DFT results

WFe2Be in Fm-3m, #225 | r2SCAN | bulk modulus: 162 GPa
Ti6Al2N in I4/mmm, #139 | r2SCAN | shear modulus: 51 GPa | Young's modulus: 138 GPa
ThPdSn(100) slab in F-43m, #216, slab: large | the study of adsorption in HSE06 (starting from r2SCAN's structures) (remark: at this coverage) | adsorption energy of CO by HSE06: -1.20 eV
Na3Mg2TaO6 in C2/m, #12 | r2SCAN | computed least direct gap: 5.08 eV
ErScNi in Pnma, #62 | r2SCAN | volume: 20.4 Å³/atom
ZnBeSc(PO4)F4 in I-4m2, #119 | a hybrid's calculation of manganese's light (HSE06 ΔSCF on r2SCAN+U's structure, scaled to measurement) | energy of Mn²⁺'s emission: 2.53 eV
Ca15OsO16 in Im-3m, #229 | HSE06 | computed band gap with spin-orbit coupling: 3.00 eV
U4Zr5C9 in C2/m, #12, Cu in dilute solid solution | r2SCAN | heat of solution of Cu: 2.95 eV | heat of solution of Cu at saturation: 2.95 eV | change of volume by one atom of Cu: 9.9 Å³ | excess of the heat at saturation over that from the element: 0.00 eV
Sr2CuRuO6 in P4/mbm, #127 | r2SCAN | density: 6.14 g/cm³ | cohesive energy: 4.98 eV/atom | states at Fermi level: 0.14 per eV per atom
ReTe2 in P-1, #2 | r2SCAN+rVV10 | formation energy: -0.10 eV/atom
Er3O3SeCl in R-3m, #166 | r2SCAN+rVV10 | formation energy: -3.53 eV/atom
SnV16S24 in P-1 | PBEsol | largest atomic moment: 1.25 μB | magnetisation: 0.00 T | size of the spin polarisation at Fermi level: 1 % | lead of parallel spins over the best other order: -39 meV per magnetic atom
W10Mo5Tc3SnSb in Amm2, #38, NM calculation | r2SCAN+rVV10 | computed band gap: 0.00 eV
GaZr4N4(0001) slab in R3m, #160 | r2SCAN | surface energy: 1.30 J/m2
Mg2As2O7 in P2_1/c, #14 | r2SCAN | shear modulus: 57 GPa | Young's modulus: 145 GPa
AlPO4 in P-42_1c, #114 | r2SCAN | mean surface energy of the equilibrium shape: 0.62 J/m² | share of the equilibrium shape on its main form of face: 78 % | flatness of the equilibrium shape: 1.25 | elongation of the equilibrium shape: 1 | sphericity of the equilibrium shape: 0.90 | formation energy of a 5 nm particle: -2.723 eV per atom
CsMgSiTe3 in P-31m, #162 | r2SCAN+rVV10 | net magnetic moment: 0.00 μB/atom
TaSe2(0001) slab in P-62c, #190 | r2SCAN+D4 | surface energy: 0.12 J/m2
Si31P2Se32S31 in P1 | HSE06 | computed band gap: 1.27 eV
YNi3Rh3As4 in P-6m2, #187 | r2SCAN | density: 9.05 g/cm³ | cohesive energy: 4.81 eV/atom | states at Fermi level: 0.336 per eV per atom
Mg2Fe3Ni9P7 in P2_1/m, #11 | r2SCAN | formation energy: -0.57 eV/atom
Li3La3Sb4 in I-43d, #220 | r2SCAN | bulk modulus: 47 GPa
Cs3NbTeS3 in Pm | r2SCAN+rVV10 | net magnetic moment: 0.00 μB/atom
FeSi(211) slab in Pm-3m, #221, NM calculation | PBEsol | surface energy: 2.44 J/m2